At the DFT (r2SCAN) level, a free-standing 2D crystal of MnPS<sub>3</sub> (remark: not the ground state) shows a net magnetic moment of 1.00 μB/atom.
At the DFT-PBE level, D03 Co<sub>3</sub>Fe shows a net magnetic moment of 1.97 μB/atom.
At the DFT (r2SCAN) level, the (110) surface of L10 FeNi (3.5 Å film) shows a net magnetic moment of 1.91 μB/atom.
According to AM05, Mn<sub>3</sub>Ge [Pm-3m, No. 221] has a net magnetic moment of 1.25 μB/atom. When Mn3Ge (D0_22, I4/mmm) is measured, the saturation moment per atom is 0.23 μB (298 K, composition Mn3.4Ge).
At the DFT-PBEsol level, the (110) surface of Heusler Co<sub>2</sub>MnSi (3.9 Å film) shows a net magnetic moment of 1.12 μB/atom.
According to DFT-PBE, a slab model of the (010) surface of WTa (about 12 Å thick ({110} on the underlying cubic axes), with Ti for the outermost Ta) has a net magnetic moment of 0.04 μB/atom.
According to WC, a slab model of the (100) surface of TiGeSb (about 7 Å thick, with Lu for the outermost Sb) has a net magnetic moment of 0.13 μB/atom.
According to revTPSS, FeMnSb [P-62m, No. 189] has a net magnetic moment of 1.65 μB/atom.
According to DFT-PBEsol, B19 AuTi has a net magnetic moment of 0.25 μB/atom.
According to hybrid DFT (HSE06), a sheet of VTaAs₂Br₂ has a net magnetic moment of 0.33 μB/atom.
At the DFT (r2SCAN) level, L10 PtNi shows a net magnetic moment of 0.61 μB/atom. Experimentally, PtNi (disordered, Fm-3m) has a saturation moment per atom of 0.25 μB (disordered, vibrating sample magnetometer).
According to DFT-PBEsol, a slab model of the (0001) surface of IrRu (about 9 Å thick ({0001} on the underlying hexagonal axes), with Co for the outermost Ir) has a net magnetic moment of 0.78 μB/atom.
According to PW91, the (001) surface of MnWO4 [P2/c] (10.0 Å film) has a net magnetic moment of 0.83 μB/atom.
At the DFT (r2SCAN) level, the (100) surface of MnP-type FeP (5.1 Å film) (remark: not the ground state) shows a net magnetic moment of 0.81 μB/atom.
At the PBE+U level, the (010) surface of CrF<sub>2</sub> [P2<sub>1</sub>/c, No. 14] (11.6 Å film) shows a net magnetic moment of 1.33 μB/atom.
At the DFT-PBE level, Cs4MnCoS4 [I222] shows a net magnetic moment of 0.80 μB/atom.
According to DFT-PBE, Cr<sub>2</sub>Te<sub>3</sub> [R-3, No. 148] has a net magnetic moment of 1.21 μB/atom. In the lab, Cr2Te3 (P-31c) shows a net moment of 0.8 μB/atom (from magnetisation measurements).
At the DFT-PBEsol level, the (110) surface of NiPdCoMn [Pmm2, No. 25] (4.2 Å film) shows a net magnetic moment of 1.65 μB/atom.
According to DFT-PBEsol, AlNiCoFe [P4mm, No. 99] has a net magnetic moment of 1.11 μB/atom.
At the DFT (LDA) level, PdFe [P6<sub>3</sub>/mmc, No. 194] shows a net magnetic moment of 1.54 μB/atom. As measured, PdFe (disordered fcc, Fm-3m) has a saturation moment per atom of 1.5 μB (298 K, atomically disordered).
At the revPBE level, RhCo [P-6m2] shows a net magnetic moment of 1.26 μB/atom.
According to WC, fcc Co has a net magnetic moment of 1.58 μB/atom. When Co (Fm-3m) is measured, the saturation moment per atom is 1.74 μB (fcc, saturation magnetization).
At the DFT-PBEsol level, orthorhombic MnP [Pnma] shows a net magnetic moment of 0.69 μB/atom. In experiments on MnP (Pnma), the saturation moment per atom is 0.65 μB (MnP type, saturation magnetisation).
According to DFT (LDA), the (100) surface of VO<sub>2</sub>(R) (6.9 Å film) has a net magnetic moment of 0.32 μB/atom.
At the DFT (LDA) level, the (111) surface of L12 GaFe<sub>3</sub> (8.4 Å film) shows a net magnetic moment of 1.46 μB/atom.
At the DFT-PBE level, the (11-20) surface of AgCo [P-6m2, No. 187] (8.1 Å film) shows a net magnetic moment of 0.87 μB/atom.
According to revPBE, the (111) surface of L12 Fe<sub>3</sub>Ge (4.1 Å film) has a net magnetic moment of 1.72 μB/atom.
According to DFT-PBEsol, NiCoB [Fmmm, No. 69] has a net magnetic moment of 0.20 μB/atom.
At the DFT (LDA) level, NiFe<sub>3</sub>B<sub>4</sub> [Imm2, No. 44] shows a net magnetic moment of 0.44 μB/atom.
According to DFT-PBEsol, the (110) surface of L21 NiCo<sub>2</sub>Ge (7.9 Å film) has a net magnetic moment of 0.64 μB/atom.
At the DFT (r2SCAN) level, D03-ordered AlFe<sub>3</sub> shows a net magnetic moment of 1.84 μB/atom. In experiments on it, the saturation moment per atom is 1.3 μB.
At the DFT (LDA) level, NiPd<sub>2</sub>Co [Pmmm, No. 47] shows a net magnetic moment of 0.79 μB/atom.